Calculated properties

compound & space group & theory & remark & result & experimental value \\
\hline
Os1 Te2 & Pa-3 & vdW-DF-cx & - & calculated band gap 0.00 eV & - \\
Bi4 Pb7 Se13 & C2/m & HSE06 & - & lattice parameter a 14.176 Å; cell length b 4.246 Å; lattice parameter c 23.892 Å; unit cell parameter beta 96.73 deg & a = 13.991, b = 4.262, c = 23.432 Å (300 K, on the paper's own axes) \\
Cl1 O8 Pb2 Se2 V1 & P21 & HSEsol & - & lattice parameter a 8.332 Å; cell length b 5.242 Å; lattice parameter c 10.697 Å; unit cell parameter beta 112.27 deg & a = 8.333, b = 5.317, c = 10.71 Å (single crystal, 293 K, single-crystal X-ray diffraction, on the paper's own axes) \\
fluorite-type BaF2 & - & PBE0 & - & elastic modulus C33 92.9 GPa; elastic modulus C44 25.6 GPa; elastic modulus C66 25.6 GPa & C44 25.7 GPa (at 298 K, by ultrasonic pulse superposition, on a single crystal) \\
1T-HfTe2 & P-3m1 & B3LYP & it relaxed far from the starting structure & calculated band gap 0.98 eV & - \\
sylvanite (AgAuTe4) & - & r2SCAN & - & K_0 31 GPa & bulk modulus 41.1 GPa (low-pressure monoclinic P2/c, single crystal, 300 K, high-pressure XRD) \\
As2 Fe2 Sr1 & I4/mmm & revTPSS & - & average volume per atom 18.5 A^3/atom & volume 19.04 Å³/atom (diffraction) \\
chalcopyrite ZnSiP2 & I-42d & r2SCAN & - & elastic modulus C44 78.5 GPa; elastic modulus C66 75.7 GPa & - \\